Calculations on hexagonal close-packed elemental thallium (3 GPa) with DFT-LDA yield a ρλ perpendicular to the c-axis of 12.08 10⁻¹⁶ Ω m² and an out-of-plane (c-axis) ρλ product of 8.275 10⁻¹⁶ Ω m².

With r²SCAN, we obtain for tetragonal CN₃Nb₃Ti (space group P4/mmm, #123) ((001)-plane biaxial strain: -1%) a cell length a of 4.348 Å, a cell length c of 4.419 Å, a theoretical density of 7.566 g/cm^3, a mean nearest-neighbor separation of 2.174 Å, a shortest Nb–X distance (X in the first shell) of 2.174 Å and a maximum distance from Nb to its first-shell neighbors of 2.209 Å.

Calculations on Al3P2As (space group P3m1) with revPBE+D3(BJ) yield a mean atomic volume of 20.5 A^3/atom.

With r²SCAN, we obtain for cotunnite-type calcium difluoride (uniaxial ε_[010] = -3%, ε⊥ = 0) a mean nearest-neighbor separation of 2.311 Å, a shortest Ca–X distance (X in the first shell) of 2.264 Å and a maximum distance from Ca to its first-shell neighbors of 2.416 Å.

Calculations on HfZr4C2N3 (space group Cm) with GGA-PBE yield a mean atomic volume of 12.4 A^3/atom.

With RPBE, we obtain for cubic perovskite barium zirconium oxide ((001) plane strained biaxially by +3%, remaining dimensions unchanged) an electron band mass of 0.56 mₑ.

In the lab, unstrained CuCrS2 (R3m) shows a volume of 16.20 Å³/atom (4 K, diffraction). Calculations on CuCrS2 (space group R-3m) (-3% uniaxial strain along [0001]) with GGA-PBEsol yield a mean atomic volume of 17.6 A^3/atom.

With vdW-DF-cx, we obtain for tetragonal lithium orthoantimonate (space group I4/mmm, #139) ((001) plane strained biaxially by +2.4%, remaining dimensions unchanged) a calculated energy band gap of 1.33 eV.

With MACE-MPA-0 (machine-learned potential), we obtain for K2ClBr (space group P4/mmm) a bulk modulus B0 of 16 GPa.

Calculations on trigonal GaN₂Sc (space group P3m1, #156) ((112̄0) plane strained biaxially by +3%, remaining dimensions unchanged) with GLLB-SC (remark: doubtful) yield a directionally averaged hole effective mass (harmonic mean) of 1.050 mₑ.

Calculations on orthorhombic AsMn₂P (space group Pmn2₁, #31) with GGA-PBEsol yield a formation enthalpy of -0.51 eV/atom.

Calculations on cubic Si₅Sn₃ (space group P4̄3m, #215) with GGA-PBEsol yield a bulk modulus B0 of 68 GPa.

Experimentally, GeO8Zr3 (I-42m) has a volume of 10.91 Å³/atom (diffraction). With GGA-PBEsol, we obtain for orthorhombic GeO₈Zr₃ (space group Amm2, #38) a mean atomic volume of 10.9 A^3/atom.

When Ga4Mn (Im-3m) is measured, a = 5.596 Å (cubic PtHg4 type, 300 K, powder X-ray diffraction). With GGA-PBEsol, we obtain for cubic Ga₄Mn (space group Im3̄m, #229) a cell length a of 5.518 Å, a theoretical density of 6.597 g/cm^3 and a mean nearest-neighbor separation of 2.390 Å.

Calculations on orthorhombic Na₂NiO₂ (space group Immm, #71) (uniaxially strained by +2% along [100]) with GGA-PBEsol yield a softest optical mode frequency at q = 0 (negative if unstable) of 141.2 cm^-1.

Calculations on hexagonal Mg₂Ni with DFT-LDA yield a density of electronic states g(E) within roughly 0.4 eV on either side of the Fermi level of 0.498 states/eV per atom.

Calculations on monoclinic GeO₈Si₃ (space group C2, #5) with SCAN yield a calculated lowest direct bandgap of 5.452 eV.

With PET-OMat-S (machine-learned potential), we obtain for 4H-carborundum (space group P6₃mc, #186) (relaxed from P63mc) a relative energy vs. the R3m polymorph of 3.02 meV/atom.

With r²SCAN0, we obtain for MgSO4 (space group Cmcm) a calculated lowest direct bandgap of 9.008 eV.

Calculations on monoclinic GeN₈Si₅ (space group Pm, #6) (uniaxially strained by -1.5% along [100]) with GGA-PBEsol yield a maximum distance from N to its first-shell neighbors of 1.829 Å and an average lateral strain of 0.420 %.

Calculations on trigonal AsGa₂N (space group P3m1, #156) ((0001) plane strained biaxially by +2.4%, remaining dimensions unchanged) with HSE yield a calculated energy band gap of 0.00 eV.

Measurements on unstrained InSe (P63/mmc) find a highest zone-centre phonon of 227 cm⁻¹ (micro-Raman at room temperature). With PBE+D3(BJ), we obtain for β-InSe (space group P63/mmc) (+0.8% biaxial strain in the (0001) plane) (remark: without LO-TO splitting) a maximum zone-center phonon frequency (no LO-TO splitting) of 220 cm^-1.

With GGA-PBEsol, we obtain for Ca3Ag3PBi2 (space group P-6) a bulk modulus B0 of 60 GPa.

Calculations on trigonal Ba₃SeSi (space group P3m1, #156) with PET-OMat-S (machine-learned potential) (remark: doubtful: the cell is unstable against strain in DFT) yield an elastic stiffness coefficient c11 of 19.48 GPa, an elastic stiffness coefficient c12 of 29.09 GPa, an elastic stiffness coefficient c13 of 6.67 GPa, an elastic stiffness coefficient c33 of 15.80 GPa and an elastic stiffness coefficient c44 of -31.93 GPa.